Calculated properties

formula	symmetry	system	experiment	functional	remark	result
Ga3AlAs2Bi2	P3m1, #156	-	-	PET-OMat-S (machine-learned potential)	-	second-order elastic constant C44 21.42 GPa; polycrystalline Poisson's ratio ν (Hill average) 0.279; vL (polycrystal) 3.584 km/s; shear sound speed (polycrystalline) 1.986 km/s; ΘD (elastic) 215.7 K
NiCuTe	F-43m, #216	-	-	TM	-	D(E) averaged from about 0.2 eV below to about 0.2 eV above EF 0.493 states/eV per atom; Fermi velocity averaged over the Fermi surface 6.283 10⁵ m/s
Nb5Ir	Cmmm, #65	at the lattice parameters of V5Ir	-	DFT-PBEsol	-	lowest optical-branch frequency at the BZ center (negative for an imaginary mode) 159.2 cm⁻¹
NbAs	I41md, #109	-	volume 17.39 Å³/atom (diffraction)	HISS+SOC	-	mean atomic volume 17.1 Å^3/atom
MgCd7SSe7	P3m1, #156	-	-	r²SCAN+rVV10	-	hole eff. mass (directional harmonic avg.) 0.365 m_e
CaHgO2	R-3m, #166	-	-	DFT-HSE06	-	mean atomic volume 17.6 Å^3/atom
ordered In2Se2.5S0.5	Pm, #6	at the lattice parameters of Sc4Se5S	-	PET-MAD-S 1.6 (machine-learned potential)	-	lowest optical-branch frequency at the BZ center (negative for an imaginary mode) 26.00 cm⁻¹
Sr2Mg3O5	Immm	-0.8% uniaxial strain along [001]	-	HISS	-	lowest optical-branch frequency at the BZ center (negative for an imaginary mode) -95.12 cm⁻¹
CuGeAsSe	R3m	-	-	DFT-HSE06	-	ΔHf -0.23 eV/atom
Li3VTe4	P-43m	-	-	rev-vdW-DF2	without LO-TO splitting	highest optical phonon frequency at Γ 400 cm⁻¹
NaHfS2	R-3m, #166	-	-	PET-MAD-S 1.6 (machine-learned potential)	-	second-order elastic constant C44 37.39 GPa; polycrystalline Poisson's ratio ν (Hill average) 0.245; vL (polycrystal) 4.444 km/s; shear sound speed (polycrystalline) 2.583 km/s; ΘD (elastic) 318.1 K
AgYScAl	F-43m	on the lattice of MgYScAl	-	OFR2	-	D(E) averaged from about 0.2 eV below to about 0.2 eV above EF 0.720 states/eV per atom; Fermi velocity averaged over the Fermi surface 3.090 10⁵ m/s